{"formula": "CoNi2Si3Ge3", "sg": "Imm2, No. 44", "xc": "WC", "remark": "doubtful: it includes the strain energy of another functional's geometry", "excess enthalpy over a mechanical mixture of Immm CoNi2Si6 and Immm CoNi2Ge6 [meV/atom]": 43.69}
{"formula": "In4Ga2P3As3", "sg": "Cm", "case": "neutral P-on-Ga antisite (next to 1 As and 3 P), 36-atom cell, from the pure elements", "xc": "r²SCAN", "formation energy E_f [eV]": 2.63}
{"formula": "Hf3S4Se2", "sg": "Cm, No. 8", "case": "2D sheet, 1 layer", "xc": "DFT-LDA", "E_vac − E_VBM [eV]": 6.04}
{"formula": "sodium indium telluride NaInTe2", "sg": "I4/mcm, No. 140", "expt.": "volume = 31.53 Å³/atom (diffraction)", "xc": "GGA-PBEsol", "volume [Å3/atom]": 30.1}
{"formula": "FeOCl-type ZrNBr", "case": "2D sheet, 2 layers", "xc": "PBE+D3(BJ)", "theoretical E_g (direct) [eV]": 1.832}
{"formula": "GaS", "case": "Se substituting for S in a sheet, 1 in 18", "xc": "GGA-PBE", "electron affinity (EA) [eV]": 3.97}
{"formula": "MgNSe3", "sg": "R-3, No. 148", "xc": "DFT-LDA", "electronic DOS in a window of about ±0.2 eV centered on the Fermi energy [states/eV per atom]": 0.161}
{"formula": "hafnium tantalum titanium oxide HfTaTi2O8", "sg": "Cmm2, No. 35", "xc": "GGA-PBEsol", "volume [Å3/atom]": 11.3}
{"formula": "ordered Sn0.5Ge0.5", "sg": "P-3m1, No. 164", "case": "neutral point defect B_i, 36-atom cell", "xc": "DFT-LDA", "electronic DOS in a window of about ±0.4 eV centered on the Fermi energy [states/eV per atom]": 0.456}
{"formula": "aluminum nitride AlN", "sg": "Fm-3m, No. 225", "case": "point defect C_N, 12.5% C", "xc": "GGA-PBEsol", "unit cell dimension a [Å]": 4.073, "mean distance between the dopant and its 6 nearest neighbours [Å]": 2.039, "atomic volume change ΔΩ/Ω_0 [%]": 2.053}
{"formula": "AgCu5Sn2 intermetallic", "sg": "Pmm2, No. 25", "xc": "PET-OMat-S (machine-learned potential)", "isotropic shear modulus μ (Hill approximation) [GPa]": 30.81, "Young's modulus E in the Hill approximation [GPa]": 83.65, "VRH Poisson's ratio": 0.357}
{"formula": "palladium telluride PdTe", "sg": "P4_2/m, No. 84", "case": "neutral point defect Te_Pd (site 2 of 3), 32-atom cell", "xc": "GGA-PBEsol", "average outward relaxation of the first-neighbor shell around the defect [Å]": 0.321, "largest host-atom relaxation distance [Å]": 0.323}